Calculations on IrAuF6 in R-3 with BLYP yield a largest spin moment on one atom of 0.974 μB.
With PET-OMat-S (machine-learned potential), we obtain for MgZnC in P42/mmc a volume of 12.6 Å³/atom.
Calculations on SrY2F8 in P4/mmm with mBEEF yield an energy of formation of -4.34 eV/atom.
Calculations on Ta8CP3 in P422 with DFT-LDA yield a density of states within about 0.4 eV of the Fermi level of 0.565 states/eV per atom.
With HSE, we obtain for C8H4Cr2O8P2 in Cmce (remark: doubtful) a hole mass (harmonic mean over directions) of 5.229 m_e.
Calculations on rutile-type SiO2 with r2SCAN-L yield a volume of 7.8 Å³/atom. As measured, it has a volume of 7.77 Å³/atom (diffraction).
With r2SCANh, we obtain for Ge4Zn2O4Br3Cl in P1 (at 2 GPa) a theoretical band gap of 3.16 eV.
Calculations on Fe5Sn in Cmmm with PET-OMat-S (machine-learned potential) yield a lowest optical phonon at the zone centre (negative if imaginary) of 94.08 cm⁻¹.
With HSE, we obtain for Sr2NiO3Br in P4/nmm a volume of 17.2 Å³/atom.
Calculations on TiMo7 in Cmmm ((100) in-plane biaxial strain of -3%) with r²SCAN yield a lattice constant a of 3.228 Å, a lattice constant b of 4.365 Å, a lattice constant c of 17.20 Å, a density of 9.859 g/cm³, a mean distance to the nearest neighbour of 2.686 Å and a shortest distance from Mo to its first shell of neighbours of 2.680 Å.
Calculations on PtCoAl in Pnma with GGA-PBEsol yield a density of 11.99 g/cm³, a mean distance to the nearest neighbour of 2.496 Å, a lattice constant a of 5.357 Å, a lattice constant b of 3.744 Å, a lattice constant c of 7.758 Å and a shortest distance from Pt to another atom of 2.553 Å.
Calculations on Cs3PSeS2 in Cm (Cm-ordered, unlike-pair fraction 33%) with DFT-LDA (remark: doubtful: it includes the strain energy of another functional's geometry) yield an energy relative to the Cm order with 67% unlike pairs of -0.275 meV/atom.